| Compound | Symmetry | System | Method | Remark | Result | lab value |
|---|---|---|---|---|---|---|
| Si-III | - | - | GFN1-xTB (tight binding) | - | calculated band gap 0.0 eV | band gap = 0.03 eV (far-infrared transmission) |
| hexagonal MgS | P6_3mc, No. 186 | Al_Mg center (site 4 of 4), on 1 of 24 sublattice sites | DFT-r2SCAN | - | calculated widest gap near the Fermi level 3.760 eV; calculated gap between filled and empty levels 0.000 eV | - |
| Li2TaNbO6 | Amm2 | (010) surface, 9.8 Å film | MACE-MPA-0 (machine-learned potential) | - | surface energy 0.3 J/m2 | - |
| monoclinic ordered Ga0.6Al0.4P0.2As0.8 | Cm, No. 8 | - | PET-OMAD-S (machine-learned potential) | - | bulk modulus 68 GPa | - |
| 1T-TiS2 | P-3m1, No. 164 | V_Ti× center, 27-atom supercell at +1.5% (0001) epitaxial strain | PBE+D3(BJ) | - | mean outward shift of the defect site's first shell of neighbours -0.026 Å; largest shift of a host atom 0.087 Å | - |
| Al2AsSb | R3m | neutral Li interstitial, 28-atom cell | DFT-PBEsol | - | largest shift of a host atom 0.096 Å | - |
| monoclinic Ga3AsP2 | Cc, No. 9 | - | r²SCAN0 | - | calculated band gap 3.0 eV | - |
| Mn2CuAl | Pmmm | (110) surface, 6.4 Å film | DFT-PBEsol | - | magnetic moment 1.6 μB/atom | - |
| zinc blende BP(110) surface | - | 6.4 Å thin film | DFT (LDA) | - | ionization potential 5.9 eV | - |
| rhombohedral ScAlO3 | R32, No. 155 | V_Al× center, supercell of 40 atoms | WC | - | net spin moment of the cell 3 μB; largest spin moment on one atom 0.573 μB | - |
| monoclinic ordered GaP0.4As0.6 | Cm, No. 8 | V_As× center (site 1 of 2), 30-atom supercell, elemental reference states | DFT-r2SCAN | - | formation energy 3.8 eV | - |
| Na2ZnSnO4 | C2/m | (010) surface, 6.3 Å film | DFT-PBEsol | - | mean distance to the nearest neighbour 2.076 Å; distance between the film's outermost nuclei 4.950 Å; shortest distance between two atoms 1.939 Å | - |
| HfTi3Si8 | C222 | - | optB88-vdW | - | calculated band gap 0.0 eV | - |
| monoclinic BaNi2As2(001) surface | C2/m, No. 12 | 11.7 Å thin film | optB88-vdW | - | work function 4.4 eV | - |
| monoclinic InGaAl4N6 | Cm, No. 8 | - | DFT-PBE | - | volume 12 Å³/atom | - |
| monoclinic ordered Sn0.1875Ge0.125Si0.6875 | Cm, No. 8 | Sn_Si× center (site 11 of 11), supercell of 48 atoms | DFT-PBE | - | mean outward shift of the defect site's first shell of neighbours 0.173 Å; largest shift of a host atom 0.192 Å | - |
| Ta3SeS5 | - | 2D sheet | DFT-PBEsol | doubtful | work function 5.0 eV | - |
| HfTiO4 | I41/amd | (110) surface, 4.8 Å film | DFT-PBE | - | mean distance to the nearest neighbour 1.890 Å; distance between the film's outermost nuclei 4.420 Å; shortest distance between two atoms 1.841 Å | - |
| orthorhombic HfSiO4 | Cmmm, No. 65 | - | HSE06@PBE | - | calculated widest gap near the Fermi level 3.779 eV; calculated gap between filled and empty levels 3.779 eV | HfSiO4 (amorphous): band gap = 6.0 eV |
| K5Sr2P3 | I4/mmm | - | DFT-PBEsol | - | hole mass (harmonic mean over directions) 0.654 m_e | - |
| Cs4SnTe2S2 | Cmm2 | - | DFT-r2SCAN | doubtful: it includes the strain energy of another functional's geometry | formation energy -1.1 eV/atom | - |
| orthorhombic HfNb2CN2(001) surface | Immm, No. 71 | 18.8 Å thin film | DFT-PBEsol | - | work function 3.3 eV | - |
| FeB-type HfSi | - | - | r²SCAN+rVV10 | - | density of states within about 0.2 eV of the Fermi level 0.199 states/eV per atom | - |
| FeMoSi2 | - | (001) film, about 9 Å thick (on the ordered crystal's own axes), with Cr for the outermost Mo | DFT-PBEsol | - | density of states within about 0.2 eV of the Fermi level 0.759 states/eV per atom; spin polarisation near the Fermi level -16.30 %; largest spin moment on one atom 2.554 μB | - |
| ordered GaTe0.5S0.5 | - | 2D sheet | DFT-HSE06 | - | calculated band gap 1.8 eV | - |
| rhombohedral ordered Hf0.4Zr0.4Ti0.2N | R3m, No. 160 | H_i× center, 40-atom supercell, elemental reference states | SevenNet-l3i5 (machine-learned potential) | - | formation energy 1.2 eV | - |
| AlB2 | P6/mmm | (11-20) surface, 7.5 Å film | DFT-PBE | - | density of states within about 0.2 eV of the Fermi level 0.175 states/eV per atom | - |
| tetragonal Sn3PbSe2S2 | P4/mmm, No. 123 | - | DFT-r2SCAN | doubtful: the cell and its end members may not have kept one structure | energy of mixing from Sn3PbSe4 and Sn3PbS4 in the Pm-3m structure 17.11 meV/atom | - |
| rhombohedral ordered Cd0.5Zn0.5S0.5Se0.5(11-20) surface | R3m, No. 160 | 4.1 Å thin film | PET-MAD-S 1.6 (machine-learned potential) | - | surface energy 0.4 J/m2 | - |
| L12 Pt3Mn | - | - | DFT (LDA) | - | magnetic moment 1.1 μB/atom | saturation moment per atom = 1.03 μB (Cu3Au type, 77 K) |
| tetragonal ordered Zr0.5Ti0.5N | P4/mmm, No. 123 | - | DFT-PBE | - | density of states within about 0.4 eV of the Fermi level 0.408 states/eV per atom | - |
| trigonal SnPtS2Se2 | P3m1, No. 156 | Sn_Pt× center, supercell of 24 atoms | PBE+D3(BJ) | - | mean outward shift of the defect site's first shell of neighbours 0.170 Å; largest shift of a host atom 0.182 Å | - |